Be₂HgSSe₂ (Cmc2₁, no. 36) by PET-MAD-S 1.6 (machine-learned potential) → E_form -0.7 eV atom⁻¹
YScO₂ (R-3m, no. 166), at 12 GPa by r2SCAN → wavenumber of the lowest-lying optical phonon at the Brillouin zone centre (negative if imaginary) 140.8 cm^-1
Co₂Si (Fm-3m, no. 225) by r2SCAN → magnetic moment per atom 0.3 μB per atom
HfPtCu₂ (P4/mmm, no. 123) by HSE06 (remark: without LO-TO splitting) → maximum zone-center phonon frequency (no LO-TO splitting) 176 cm^-1
α-PbO2-type MgH₂, started as Pbcn by PET-OMAD-S (machine-learned potential) (remark: without LO-TO splitting) → maximum zone-center phonon frequency (no LO-TO splitting) 1455 cm^-1
HfTi₂InB (P4/mmm, no. 123) by HSE06 → volume 17 A^3/atom
AgInTe2 (P-4m2) by HSE06 (remark: doubtful: it includes the strain energy of another functional's geometry) → E_form -0.4 eV atom⁻¹; vs observed: AgInTe2 (I-42d): formation enthalpy = -115 kJ/mol (at 298 K, by electromotive force measurements)
Ga₂Al₂As₃Bi (Cmm2, no. 35) by LDA → wavenumber of the lowest-lying optical phonon at the Brillouin zone centre (negative if imaginary) 54.57 cm^-1